Calculated properties

Ag$_2$GeS$_2$Te [Cmc2$_1$] (shear strain of +3% between the [010] and [001] directions) was studied in PBEsol+D3(BJ), where its calculated direct band gap equals 0.377 eV.
stishovite (SiO2) [P42/mnm] was studied in PET-OMAD-S (machine-learned potential), where its average volume per atom equals 8 Å^3/atom. Experiment gives SiO2 (P42/mnm) a volume of 7.75 Å³/atom (diffraction).
Sn$_2$GeSi [C2] (+1.2% uniaxial deformation along [100]) was studied in LAK, where its average volume per atom equals 29 Å^3/atom.
Ga$_2$Al$_3$P$_3$Sb$_2$ [R3m] (lattice parameters set to Ga$_2$Al$_3$P$_3$As$_2$ values) was studied in HSE03+SOC (remark: doubtful: the gap is so narrow that the bands may be crossed or inverted), where its calculated band gap E$_g$ equals 0.0 eV.
TiMoSiC$_3$ [P3m1] was studied in PET-OMat-S (machine-learned potential), where its average volume per atom equals 12 Å^3/atom.
Al$_5$PAsSb$_3$ [Imm2] (at 2 GPa) was studied in PBEsol, where its lowest q = 0 optical phonon frequency ν$_{opt}$ (minus sign if imaginary) equals 48.25 1/cm.
hexagonal antiperovskite Ba$_3$NBi was studied in HSE06, where its calculated direct band gap equals 1.469 eV.
vanadium(IV) selenide [R$\bar{3}$m] (lattice parameters set to TaSe$_2$ values) was studied in HSE06+D3(BJ), where its total magnetic moment per atom equals 0.3 μB/atom.
Within r2SCAN, Y3Zn2Si [P4/mmm] (on the lattice of Y3Zn2Ga) (remark: without LO-TO splitting) is found to have a top zone-centre optical mode of 245 1/cm.
SrMoF$_6$ [C2/m] ((100) in-plane biaxial strain of +0.75%) was studied in HSE06, where its largest atomic spin magnetic moment equals 1.256 μB.
Mg$_2$Al$_2$S$_3$Te$_2$ [P$\bar{3}$m1] was studied in HSE06+D3, where its unit cell dimension a equals 3.929 Å, its unit-cell parameter c equals 16.12 Å, its volumetric mass density equals 3.499 g/cm^3, its avg. NN distance r$_{NN}$ equals 2.419 Å, its shortest bond length from Te to its first coordination sphere equals 2.616 Å and its longest center-to-vertex distance in the Te coordination polyhedron equals 2.616 Å.
Au$_2$HgSiSSe$_3$ [Cm] was studied in r2SCAN, where its m$_e$* equals 0.39 m₀.